{"formula": "ordered Mg0.2Zn0.8S0.6Se0.4", "sg": "R3m, no. 160", "case": "-2.4% equibiaxial strain in (0001)", "xc": "vdW-DF-cx", "volume [Å³/atom]": 21.4}
{"formula": "ordered Hf0.5Ti1.5N", "sg": "Pmn21, no. 31", "case": "-2.4% equibiaxial strain in (001)", "xc": "DFT (PBEsol)", "volume [Å³/atom]": 12.5}
{"formula": "B1 erbium monosulfide", "experiment": "volume 20.15 Å³/atom (diffraction)", "xc": "MACE-MPA-0 (machine-learned potential)", "remark": "not the ground state", "volume [Å³/atom]": 20.4}
{"formula": "α-cesium tin triiodide", "sg": "Pm-3m, no. 221", "case": "ε_[001] = -0.8%, uniaxial", "experiment": "unstrained CsSnI3 (Pnma): volume 43.59 Å³/atom (300 K, diffraction)", "xc": "PW91", "volume [Å³/atom]": 49.6}
{"formula": "L10 PtZn", "sg": "P4/mmm", "case": "-3.6% biaxial strain in the (001) plane", "experiment": "unstrained PtZn (P4/mmm): volume 14.40 Å³/atom (diffraction)", "xc": "DFT (PBE)", "volume [Å³/atom]": 14.3}
{"formula": "SnCu2Co", "sg": "P-6m2, no. 187", "xc": "DFT (PBEsol)", "remark": "not the ground state", "volume [Å³/atom]": 15.5}
{"formula": "ordered Ga0.5In0.5As0.5Sb0.5", "sg": "P3m1, no. 156", "xc": "PET-OMAD-S (machine-learned potential)", "volume [Å³/atom]": 28.4}
{"formula": "indium bismuthide", "sg": "P4/mmm, no. 123", "experiment": "InBi (P4/nmm): volume 29.88 Å³/atom (diffraction)", "xc": "PET-OMAD-S (machine-learned potential)", "volume [Å³/atom]": 28.4}
{"formula": "Bi3SbTe6", "sg": "R3m, no. 160", "xc": "DFT-LDA", "volume [Å³/atom]": 32.7}
{"formula": "Nb7Co6", "sg": "R-3m", "xc": "DFT (PBE)", "volume [Å³/atom]": 14.3}
{"formula": "TiW2GeSi5", "sg": "I4mm, no. 107", "case": "+1% equibiaxial strain in (001)", "xc": "PET-MAD-S 1.6 (machine-learned potential)", "volume [Å³/atom]": 14.0}
{"formula": "6H-germanium carbide", "case": "P63mc starting geometry (form 1)", "xc": "DFT (PBEsol)", "volume [Å³/atom]": 11.9}
{"formula": "Hf3Nb2Se8Te2", "sg": "P3m1", "xc": "PBE+D3(BJ)", "volume [Å³/atom]": 23.5}
{"formula": "indium monotelluride", "sg": "Fm-3m, no. 225", "experiment": "volume 29.22 Å³/atom (diffraction)", "xc": "WC", "volume [Å³/atom]": 29.3}
{"formula": "Na4AsF", "sg": "R-3m, no. 166", "xc": "DFT (PBE)", "volume [Å³/atom]": 21.1}
{"formula": "Ga4C3", "sg": "R-3m, no. 166", "xc": "AM05", "volume [Å³/atom]": 12.4}
{"formula": "ZrTi3Si4", "sg": "Pmm2", "case": "at 10 GPa", "xc": "MACE-MPA-0 (machine-learned potential)", "remark": "doubtful: it relaxed to a cell whose proportions differ from the given one's by over 8%", "volume [Å³/atom]": 14.1}
{"formula": "niobium(V) oxide", "sg": "P2/m, no. 10", "experiment": "Nb2O5 (C2/c): volume 11.91 Å³/atom (diffraction)", "xc": "DFT (PBE)", "volume [Å³/atom]": 14.1}
{"formula": "fluorite calcium fluoride", "experiment": "volume 13.50 Å³/atom (100 K, diffraction)", "xc": "DFT (PBE)", "volume [Å³/atom]": 14.1}
{"formula": "In2Zr3Sr3N2", "sg": "P-4m2, no. 115", "xc": "PET-MAD-S 1.6 (machine-learned potential)", "volume [Å³/atom]": 22.7}
{"formula": "cubic magnesium stannide", "experiment": "volume 25.73 Å³/atom (diffraction)", "xc": "DFT (PBE)", "volume [Å³/atom]": 26.3}
{"formula": "TiNbGe2", "sg": "Amm2", "case": "-0.75% biaxial strain in the (100) plane", "xc": "DFT (PBEsol)", "volume [Å³/atom]": 16.0}
{"formula": "ordered Ga0.75Al0.25N", "sg": "P3m1, no. 156", "case": "+1% equibiaxial strain in (0001)", "xc": "PET-MAD-S 1.6 (machine-learned potential)", "volume [Å³/atom]": 11.3}
{"formula": "potassium arsenide", "sg": "Fm-3m, no. 225", "case": "-1% equibiaxial strain in (110)", "experiment": "unstrained K3As (P63/mmc): volume 36.99 Å³/atom (diffraction)", "xc": "PET-OMat-S (machine-learned potential)", "volume [Å³/atom]": 33.9}